Computed values

| formula | symmetry | system | theory | result | experiment |
|---|---|---|---|---|---|
| TiGe2O6 | Pnnm | - | G0W0 from r2SCAN | calculated excess of the least direct gap over the band gap by G0W0, before the exciton 0.00 eV | - |
| MnTaO3F | C2/m | - | r2SCAN+U | magnetic moment 0.42 μB/atom | - |
| KNaGdTaO5 | P4/nmm | - | DFT-r2SCAN | calculated band gap 3.72 eV | - |
| Ti2CuBe3 | R-3m | - | DFT-PBEsol | formation energy -0.18 eV/atom | - |
| KBiSCl2 | P2_1/m | - | DFT-r2SCAN | formation energy -1.33 eV/atom | - |
| Y2Hf4O11 | P1 | - | DFT-PBE | density 8.42 g/cm³; energy above competing phases 36 meV/atom; cohesive energy 7.50 eV/atom | - |
| Tl4Cu2Fe4O9 | P-1 | transition: Néel | r2SCAN linear response, mean field | mean-field Néel temperature by linear response 1444 K | - |
| lithium carbonate | Cc | - | r2SCAN0 | volume 8.9 Å³/atom | Li2CO3 (C2/c): volume = 9.74 Å³/atom (diffraction) |